Computed values

GaAl3O6 in R-3 ((0001) in-plane biaxial strain of -1%) was studied in DFT (PBEsol), where its volume per atom equals 9 Å3/atom. TiCoNi2Al2 in Amm2 (at 8 gigapascals) was studied in MS2, where its volume per atom equals 12 Å3/atom. Within DFT (PBEsol), BaHF in F-43m is found to have a volume per atom of 20 Å3/atom. Within DFT (PBEsol), CuSi4 in Ccce is found to have a volume per atom of 14 Å3/atom. Within PET-OMat-S (machine-learned potential), Cu2PbNP in P4/mmm is found to have a volume per atom of 16 Å3/atom. Within DFT (PBE), K2FeCoSe4 in C2 ((001) in-plane biaxial strain of +1.2%) is found to have a volume per atom of 28 Å3/atom. Within DFT (PBEsol), cubic PbTiO3 in Pm-3m is found to have a volume per atom of 12 Å3/atom. As measured, PbTiO3 (P4mm) has a volume of 12.67 Å³/atom (158 K, diffraction). SrIn2 in P6/mmm was studied in PET-MAD-S 1.6 (machine-learned potential), where its volume per atom equals 32 Å3/atom. Within PET-OMat-S (machine-learned potential), CeNiSn in Pnma (started as Pnma) is found to have a volume per atom of 21 Å3/atom. As measured, it has a volume of 21.77 Å³/atom (diffraction). BaBrI in F-43m (at 4 gigapascals) was studied in PBE+D3(BJ), where its volume per atom equals 37 Å3/atom. TiNbCuAl5 in P4/mmm (-1% biaxial strain in the (001) plane) was studied in PET-MAD-S 1.6 (machine-learned potential), where its volume per atom equals 15 Å3/atom. Within DFT (PBEsol), NbWMoSi6 in Fmm2 ((001) in-plane biaxial strain of -2.4%) is found to have a volume per atom of 13 Å3/atom. Within DFT (r2SCAN), Al2Sn in I4/mmm is found to have a volume per atom of 20 Å3/atom. Co3Cd4 in C2/m was studied in DFT (PBE), where its volume per atom equals 17 Å3/atom. wurtzite MgO in P63mc (+0.8% uniaxial strain along [0001]) was studied in DFT (PBE), where its volume per atom equals 13 Å3/atom. In the lab, unstrained MgO (Fm-3m) shows a volume of 9.44 Å³/atom (diffraction). Within PET-OMat-S (machine-learned potential), NiCd4 in Im-3m is found to have a volume per atom of 23 Å3/atom. Within SCAN, AuAlAsCl in R3m is found to have a volume per atom of 25 Å3/atom. TiWTe8 in P422 was studied in DFT (PBEsol), where its volume per atom equals 28 Å3/atom. Within DFT (PBEsol), Zr2Ga6C in Fm-3m is found to have a volume per atom of 16 Å3/atom. BaSrCa2Ti4O12 in I4/mmm ((001) in-plane biaxial strain of +2%) was studied in DFT (r2SCAN), where its volume per atom equals 12 Å3/atom. RuCo3Si8 in C2/m was studied in PET-OMat-S (machine-learned potential), where its volume per atom equals 14 Å3/atom. RbFeTiO4 in Imm2 was studied in PBE+U, where its volume per atom equals 20 Å3/atom. α-Mg ((11-20) in-plane biaxial strain of -2.4%) was studied in MEAM (force field), where its volume per atom equals 23 Å3/atom. In the lab, unstrained Mg (P63/mmc) shows a volume of 23.79 Å³/atom (diffraction). Ge3Sb2S3Te3 in Cm ((100) in-plane biaxial strain of -0.75%) was studied in DFT (PBEsol), where its volume per atom equals 26 Å3/atom.